Computed values

HSE gives S substituting for O in Li2CuO2 [C2/m] (1 in 12) (remark: doubtful) a computed widest gap near the Fermi level of 2.238 eV.
HSE06@PBE predicts that a neutral Au vacancy (site 2 of 2) in KAuCl4 [P21/c] (24-atom cell) has a computed widest gap near the Fermi level of 1.697 eV, a computed gap between filled and empty levels of 1.048 eV, a net spin moment of the cell of 0.999 μB and a largest spin moment on one atom of 0.347 μB.
HSE predicts that a germanium dopant on an arsenic site (site 2 of 3) in monoclinic Ga7P4As3 [Cm] (1-in-9 replacement) (remark: doubtful) has a computed widest gap near the Fermi level of 1.550 eV.
HISS predicts that triclinic GaPOS3 [P1] has a computed widest gap near the Fermi level of 4.774 eV, a computed gap between filled and empty levels of 4.774 eV, a shear modulus (Hill average) of 21.49 GPa, a Young's modulus (Hill average) of 51.76 GPa and a Poisson's ratio (Hill average) of 0.204.
HSE gives K2SO3 [P-3m1] a computed widest gap near the Fermi level of 6.372 eV and a computed gap between filled and empty levels of 6.372 eV.
WC predicts that the neutral cadmium vacancy (site 4 of 4) in monoclinic Cd4Hg2Se5Te [Cm] (36-atom supercell) has a computed widest gap near the Fermi level of 0.305 eV and a computed gap between filled and empty levels of 0.000 eV.
HSE predicts that NiO [R-3m] has a computed widest gap near the Fermi level of 4.632 eV, a computed gap between filled and empty levels of 4.632 eV and a largest spin moment on one atom of 1.688 μB. Experiment gives it a band gap of 4.0 eV (powder, O K-edge x-ray emission and absorption) and an ordered moment of 1.8 μB (NaCl type, rhombohedrally distorted, for Ni).
DSH predicts that a phosphorus dopant on a gallium site in zinc-blende gallium monoarsenide [F-43m] (1-in-16 replacement) (remark: doubtful) has a computed widest gap near the Fermi level of 0.664 eV. As measured, undoped GaAs (zincblende, F-43m) has a band gap of 1.42 eV (298 K).